Computed values

r2SCAN predicts that monoclinic Pb3SnS4 in P2_1/m has an a-axis length of 7.347 angstrom, a lattice parameter b of 4.198 angstrom and a unit-cell edge length c of 13.96 angstrom. r2SCAN gives lead at the yttrium position in orthorhombic lanthanum yttrium oxide in Pnma (1 of 8 replaced) an a-axis length of 6.110 angstrom, a lattice parameter b of 8.552 angstrom, a unit-cell edge length c of 5.891 angstrom, an average nearest-neighbor distance at the 6-coordinate dopant site of 2.338 angstrom and a volume change per atom of 0.757 %. r2SCAN predicts that La5Zn3 in P4/mmm has an a-axis length of 3.833 angstrom and a unit-cell edge length c of 15.84 angstrom. r2SCAN gives hexagonal Hf3Zr3GaBi2 in P-62m an a-axis length of 7.631 angstrom, a unit-cell edge length c of 3.987 angstrom, a density of 10.71 g/cm³, a mean nearest-neighbor separation of 2.860 angstrom and a shortest interatomic distance of 2.686 angstrom. Measurements on Sb2SeTe2 (R-3m) find a = 4.188, c = 29.937 Å (302 K, diffraction). HSE06+D3 gives tetradymite-type Sb2SeTe2 in R-3m an a-axis length of 4.169 angstrom and a unit-cell edge length c of 30.29 angstrom. r2SCAN predicts that orthorhombic MoIrAl in Imma has an a-axis length of 4.599 angstrom, a lattice parameter b of 5.106 angstrom, a unit-cell edge length c of 7.489 angstrom, a density of 11.91 g/cm³, a mean nearest-neighbor separation of 2.495 angstrom and a shortest interatomic distance of 2.466 angstrom. r2SCAN predicts that silver at the bismuth position (9-fold site) in monoclinic Sr2Bi3 in C2/m (1 of 15 replaced) has an a-axis length of 9.100 angstrom, a lattice parameter b of 9.679 angstrom, a unit-cell edge length c of 4.626 angstrom, an average nearest-neighbor distance at the 9-coordinate dopant site of 3.300 angstrom and a volume change per atom of -1.365 %. r2SCAN predicts that monoclinic Ti3Fe in C2/m has an a-axis length of 5.350 angstrom, a lattice parameter b of 8.912 angstrom, a unit-cell edge length c of 3.015 angstrom, a density of 5.577 g/cm³, a mean nearest-neighbor separation of 2.522 angstrom and a mean interatomic distance between iron and its 8 nearest neighbouring atoms of 2.573 angstrom. r2SCAN predicts that titanium at the tantalum position (site 1 of 4) in monoclinic Ta5Nb2MoC8 in C2/m (1 of 10 replaced) has an a-axis length of 10.88 angstrom, a lattice parameter b of 6.295 angstrom, a unit-cell edge length c of 6.289 angstrom, an average nearest-neighbor distance at the 6-coordinate dopant site of 2.211 angstrom and a volume change per atom of -0.515 %. r2SCAN predicts that Cd substituting for Sn in NiCuSn4 in P4/mmm (1 in 16) has an a-axis length of 4.453 angstrom, a unit-cell edge length c of 6.321 angstrom, an average nearest-neighbor distance at the 10-coordinate dopant site of 2.966 angstrom and a volume change per atom of -0.799 %. r2SCAN gives tetragonal ZrRuAu2 in P4/mmm an a-axis length of 3.924 angstrom and a unit-cell edge length c of 4.392 angstrom. r2SCAN gives zinc at the gallium position (site 3 of 3) in orthorhombic Y2PdCu3Ga4 in C222 (1 of 12 replaced) an a-axis length of 5.775 angstrom, a lattice parameter b of 5.792 angstrom, a unit-cell edge length c of 10.24 angstrom, an average nearest-neighbor distance at the 5-coordinate dopant site of 2.464 angstrom and a volume change per atom of -0.119 %. r2SCAN gives monoclinic InGaBP3 in Cm an a-axis length of 12.41 angstrom, a lattice parameter b of 3.685 angstrom and a unit-cell edge length c of 5.405 angstrom. r2SCAN gives MgCd4HgTe6 in Cm an a-axis length of 15.35 angstrom, a lattice parameter b of 4.632 angstrom and a unit-cell edge length c of 13.07 angstrom. r2SCAN predicts that Bi substituting for Sn in antiperovskite Ca3SnO in Pm-3m (25% Bi) has an a-axis length of 4.821 angstrom, an average nearest-neighbor distance at the 12-coordinate dopant site of 3.445 angstrom and a volume change per atom of 0.216 %. Experiment gives Na2MgAlF7 (Imma) a = 7.05, b = 9.979, c = 7.297 Å (133 K, diffraction, on the paper's own axes). HSE06 gives weberite (Na2MgAlF7) an a-axis length of 7.072 angstrom, a lattice parameter b of 10.02 angstrom and a unit-cell edge length c of 7.346 angstrom.